crystal, symmetry, system, method, remark, result, experimental value
BaIrO₃, C2/c, -, r2SCAN, -, formation energy -1.78 eV/atom, -
Ba₂AgZn₃, Fmmm, "substitutional Li on the Ag site (Li_Ag), 1 in 4", HSE06, -, electronic density of states near the Fermi level (within about 0.4 eV) 0.647 states/eV per atom, -
VRh₆Ga, P4/mmm, "substitutional Ir on the Rh site (Ir_Rh) (next to 8 Rh and 4 V), 1 in 24", PBEsol, -, substitution energy -0.16 eV, -
TiGa₃O₆, R3, -, MACE-MPA-0 (machine-learned potential), -, B0 172 GPa, -
AgCuAl₂S₄, I4̄2m, "substitutional Ge on the Al site (Ge_Al), 1 in 8", r2SCAN, -, lattice parameter a 5.345 Å; lattice constant c 11.17 Å; average of the 4 shortest interatomic distances from the doping site 2.422 Å; change in average atomic volume 1.233 %, -
VCr₃(1 1 0) surface, Cmcm, 9.3 Å film, HSE06, -, electronic density of states near the Fermi level (within about 0.2 eV) 0.446 states/eV per atom, -
Pd₅Sn₇, I4mm, "substitutional As on the Sn site (As_Sn) (site 2 of 3), 1 in 21", r²SCAN+D3(BJ), doubtful: it includes the strain energy of another functional's geometry, substitution energy 0.47 eV, -
V3Cr, P4/mmm, -, HSE06, -, electronic density of states near the Fermi level (within about 0.4 eV) 1.013 states/eV per atom, -
SiGeC2, Cm, -, HSE06, -, calculated density 4.689 g cm⁻³; mean nearest-neighbour (NN) spacing 1.904 Å; lattice parameter a 21.32 Å; lattice parameter b 3.146 Å; lattice constant c 5.448 Å; conventional-cell β 104.8 °, -
CdAs₂, I4₁22, "substitutional Pt on the As site (Pt_As), 1 in 16", r²SCAN+D3(BJ)-ATM, -, substitution energy 1.54 eV, -
K₂TlCl₃(0 0 1) surface, Immm, 13.3 Å film, r²SCAN+D3(BJ)-ATM, -, surface formation energy 0.35 J/m^2, -
wilkmanite (Ni₃Se₄), C2/m, "(0 0 1) surface, 15.8 Å film", r2SCAN, -, surface formation energy 0.93 J/m^2, -
CsHg₂GaTe₄, I222, -, LDA, -, theoretical widest band gap in the vicinity of the Fermi level 1.126 eV; theoretical electronic gap between occupied and empty levels 1.126 eV, -
Pb₂ZrTiO₆, Cm, "neutral O vacancy (V_O) (next to 1 Pb, 1 Ti and 1 Zr), 40-atom cell, from the pure elements", MS2, doubtful: it includes the strain energy of another functional's geometry, E_f 5.25 eV, -
Mg₃Zr, P4/mmm, "neutral Kr in an interstitial position (Krᵢ), 48-atom cell, Zr-rich", PBEsol, -, E_f 5.94 eV, -
BaScCuS₃, Cmcm, "substitutional P on the S site (P_S) (6-fold site), 1 in 18", HSE06, doubtful: it includes the strain energy of another functional's geometry, substitution energy 3.13 eV, -
Zr₂AuZn, P4/mmm, -, HSE06, -, electronic density of states near the Fermi level (within about 0.2 eV) 0.656 states/eV per atom; average Fermi velocity 4.700 10⁵ m/s, -
Ta₂RuCo₅, Cmmm, "substitutional W on the Ta site (W_Ta), 1 in 8", HSE06, -, substitution energy 0.95 eV, -
Au₂Rh₂Ge₂Se₅S₃, Cm, -, MACE-MPA-0 (machine-learned potential), -, B0 79 GPa, -
Ni7Ge, P-6m2, "Co substituting for Ni (site 1 of 3), 7.14% Co", SCAN+rVV10, -, electronic density of states near the Fermi level (within about 0.4 eV) 0.916 states/eV per atom; spin polarisation in the vicinity of the Fermi level -57.05 %; net magnetic moment of the simulation cell (spin only) 8.97 Bohr magnetons; maximum site-projected spin moment 2.078 Bohr magnetons, -
SrIrCoO6, P312, "neutral O interstitial, 27-atom cell", r2SCAN, -, electronic density of states near the Fermi level (within about 0.4 eV) 0.440 states/eV per atom; net magnetic moment of the simulation cell (spin only) 0.032 Bohr magnetons; maximum site-projected spin moment 0.956 Bohr magnetons, -
B2 ScPt(1 1 0) surface, -, 6.9 Å film, HSE06, -, work function φ 3.74 eV, -
Co₃Pt₂Pd₂Ni, P4̄m2, "substitutional Al on the Co site (Al_Co) (site 3 of 3), 1 in 12", r2SCAN, -, spin polarisation in the vicinity of the Fermi level -63.68 %; net magnetic moment of the simulation cell (spin only) 31.61 Bohr magnetons; maximum site-projected spin moment 2.233 Bohr magnetons, -
Ba₂Pt₃Zn₆(101̄0) surface, P6̄2m, 6.8 Å film, HSE06, -, electronic density of states near the Fermi level (within about 0.2 eV) 0.351 states/eV per atom, -
Hf₆In₂S(1 1 1) surface, Fm3̄m, 21.0 Å film, r2SCAN, -, mean nearest-neighbour (NN) spacing 2.635 Å; geometric slab thickness excluding atomic radii 18.74 Å; shortest interatomic distance 2.433 Å, -
RbSbF3Br, P-1, "(010) surface, 13.6 Å film", SOGGA, doubtful: it includes the strain energy of another functional's geometry, surface formation energy 0.16 J/m^2, -
MgSc₂Ru₄Al, P4/mmm, "substitutional Sn on the Al site (Sn_Al), 1 in 4", HSE06, -, electronic density of states near the Fermi level (within about 0.4 eV) 0.681 states/eV per atom, -
CsRbBr₂F₂(1 1 0) surface, I4mm, 11.8 Å film, r2SCAN, -, surface formation energy 0.10 J/m^2, -
ZrNbNiSi2, C2/m, -, HSE06, doubtful: it includes the strain energy of another functional's geometry, formation energy -0.90 eV/atom, -
Sr₃V₂O₈, R3̄m, "substitutional Bi on the vanadium site (Bi_V), 1 in 4", TM, -, theoretical widest band gap in the vicinity of the Fermi level 2.268 eV; theoretical electronic gap between occupied and empty levels 2.268 eV, "undoped Sr3V2O8 (R-3m): band gap 3.45 eV (powder, 295 K, UV-visible diffuse reflectance)"
KNa₂AsI₆, R3, "neutral K vacancy (V_K), 40-atom cell", TASK, -, theoretical widest band gap in the vicinity of the Fermi level 3.136 eV; theoretical electronic gap between occupied and empty levels 0.000 eV, -
NbMo₃S₂Se₆, Cm, "neutral Se-on-Mo antisite (Se_Mo) (site 1 of 3), 24-atom cell", rev-vdW-DF2, -, electronic density of states near the Fermi level (within about 0.4 eV) 0.468 states/eV per atom, -